First-principles data

PBE gives As substituting for Ge in Zr2Ge2PCl in P4mm (1 in 8) a cell parameter a of 3.706 angstrom, a c lattice constant of 8.080 angstrom, an average of the 8 shortest interatomic distances from the doping site of 2.763 angstrom and a change in cell volume per atom of 0.310 %.

r2SCAN gives face-centered cubic Cd a cell parameter a of 4.432 angstrom, a D_calc of 8.577 g cm⁻³, a mean nearest-neighbour (NN) spacing of 3.134 angstrom and a Cd–neighbour distance averaged over the 12 closest atoms of 3.134 angstrom. When Cd (γ) is measured, the density is 8650 kg/m³, or 8.65 g/cm³.

PBE gives the Zn_Al defect (site 2 of 4) in Nb3Al8 in C2/m (site fraction 1/24) a cell parameter a of 9.529 angstrom, a lattice parameter b of 3.834 angstrom, a c lattice constant of 10.04 angstrom, an average of the 12 shortest interatomic distances from the doping site of 2.840 angstrom and a change in cell volume per atom of -0.031 %.

PBEsol gives the Pb_Al defect (site 3 of 3) in ordered AlP0.2As0.8 in I-4m2 (site fraction 1/25) a cell parameter a of 4.007 angstrom, a c lattice constant of 28.35 angstrom, an average of the 4 shortest interatomic distances from the doping site of 2.748 angstrom and a change in cell volume per atom of 1.590 %.

PBE gives the Se_Cl defect (site 2 of 2) in CsRbO6Cl2 in R3m (site fraction 1/6) a cell parameter a of 6.280 angstrom, a c lattice constant of 18.84 angstrom, an average of the 3 shortest interatomic distances from the doping site of 1.685 angstrom and a change in cell volume per atom of 1.409 %.

PBE predicts that the Au_Cd defect (site 1 of 5) in Cd5ZnSSe5 in Cm (x_Au = 10%) has a cell parameter a of 22.39 angstrom, a lattice parameter b of 4.260 angstrom, a c lattice constant of 7.401 angstrom, an average of the 4 shortest interatomic distances from the doping site of 2.605 angstrom and a change in cell volume per atom of -1.036 %.

PBEsol gives K2HgO2 in I4/mmm a cell parameter a of 3.892 angstrom and a c lattice constant of 13.95 angstrom. Experimentally, it has a = 3.928, c = 13.88 Å (diffraction).

PBEsol predicts that the Ga_C defect in SiCO4 in P2_1 (site fraction 1/4) has a cell parameter a of 4.631 angstrom, a lattice parameter b of 4.670 angstrom, a c lattice constant of 6.371 angstrom, an average of the 4 shortest interatomic distances from the doping site of 1.828 angstrom and a change in cell volume per atom of 16.07 %.

PBEsol gives the Cu_Mg defect in MgPd5P in P4/mmm (site fraction 1/4) a cell parameter a of 3.884 angstrom, a c lattice constant of 6.806 angstrom, an average of the 12 shortest interatomic distances from the doping site of 2.745 angstrom and a change in cell volume per atom of -0.914 %.

r2SCAN predicts that ordered Mg0.5Zn0.5O in C2/m has a cell parameter a of 9.943 angstrom, a lattice parameter b of 2.999 angstrom, a c lattice constant of 5.183 angstrom, a D_calc of 5.312 g cm⁻³, a mean nearest-neighbour (NN) spacing of 2.108 angstrom and a β (conventional cell) of 100.0 degrees.

PBEsol gives the Sc_Ti defect in Li5TiNAs2 in P4/mmm (site fraction 1/4) a cell parameter a of 5.538 angstrom, a c lattice constant of 4.037 angstrom, an average of the 2 shortest interatomic distances from the doping site of 2.102 angstrom and a change in cell volume per atom of 2.802 %.

PBE+D3(BJ) predicts that TaMoSe4 in Pmmn has a cell parameter a of 3.352 angstrom, a lattice parameter b of 12.56 angstrom, a c lattice constant of 5.820 angstrom, a D_calc of 8.035 g cm⁻³, a mean nearest-neighbour (NN) spacing of 2.552 angstrom and an average spacing between adjacent layers of 6.279 angstrom.

r2SCAN gives the Cs_K defect in ordered K0.5Rb0.5H in P4/mmm (site fraction 1/8) a cell parameter a of 4.164 angstrom, a c lattice constant of 5.888 angstrom, an average of the 6 shortest interatomic distances from the doping site of 3.103 angstrom and a change in cell volume per atom of 2.277 %.

PBE gives SnGe2Si3N8 in Pm a cell parameter a of 7.926 angstrom, a lattice parameter b of 3.068 angstrom and a c lattice constant of 8.069 angstrom.

PBE gives the Bi_Te defect (site 2 of 3) in Pd5NiTe6 in P-3m1 (x_Bi = 5.56%) a cell parameter a of 4.191 angstrom, a c lattice constant of 16.99 angstrom, an average of the 6 shortest interatomic distances from the doping site of 2.868 angstrom and a change in cell volume per atom of 0.317 %.

PBEsol gives Cu2GeTe3 in Imm2 a cell parameter a of 4.269 angstrom, a lattice parameter b of 12.55 angstrom, a c lattice constant of 5.861 angstrom, a D_calc of 6.161 g cm⁻³, a mean nearest-neighbour (NN) spacing of 2.544 angstrom and a minimum interatomic distance of 2.528 angstrom. When Cu2GeTe3 (Imm2) is measured, a = 4.212 Å (X-ray powder diffraction, on the paper's own axes). When Cu2GeTe3 (cubic, F-43m) is measured, the density is 6.11 g/cm³ (X-ray density from measured cell).